Computed values

[DFT (r2SCAN)] Cs5SnP3 [P21/c, No. 14]: modulus of rigidity (G) = 8 GPa, Young's modulus = 21 GPa
[r2SCAN+U] Fe4As2O9 [Pbam, No. 55]: modulus of rigidity (G) = 46 GPa, Young's modulus = 119 GPa
[DFT (r2SCAN)] Pd2B [Pnnm]: modulus of rigidity (G) = 49 GPa, Young's modulus = 136 GPa
[r2SCAN+rVV10] Ag3AuIn2Ga2Te8 [P-4]: modulus of rigidity (G) = 16 GPa, Young's modulus = 43 GPa
[DFT (r2SCAN)] HfSnO4 [Pmn21, No. 31]: modulus of rigidity (G) = 103 GPa, Young's modulus = 268 GPa
[r2SCAN+rVV10] NaAu4Ga2 [P21/c, No. 14]: modulus of rigidity (G) = 28 GPa, Young's modulus = 76 GPa
[r2SCAN+U] trirutile FeTa2O6: modulus of rigidity (G) = 88 GPa, Young's modulus = 231 GPa
[DFT (r2SCAN)] chalcopyrite CuInTe2: modulus of rigidity (G) = 22 GPa, Young's modulus = 57 GPa; vs lab value: Young's modulus 64 GPa (chalcopyrite, ultrasound)
[r2SCAN+U+rVV10] HfV2O7 [Pa-3]: modulus of rigidity (G) = 31 GPa, Young's modulus = 82 GPa; vs lab value: HfV2O7 (Pa-3): Young's modulus 73 GPa (film, nanoindentation)
[DFT (r2SCAN)] SrC3H [P-3m1]: modulus of rigidity (G) = 76 GPa, Young's modulus = 185 GPa
[DFT (r2SCAN)] CuAl2Si2As5 [P1]: modulus of rigidity (G) = 49 GPa, Young's modulus = 121 GPa
[DFT (r2SCAN)] BaPb14Ti16SnO48 [Pmm2]: modulus of rigidity (G) = 44 GPa, Young's modulus = 109 GPa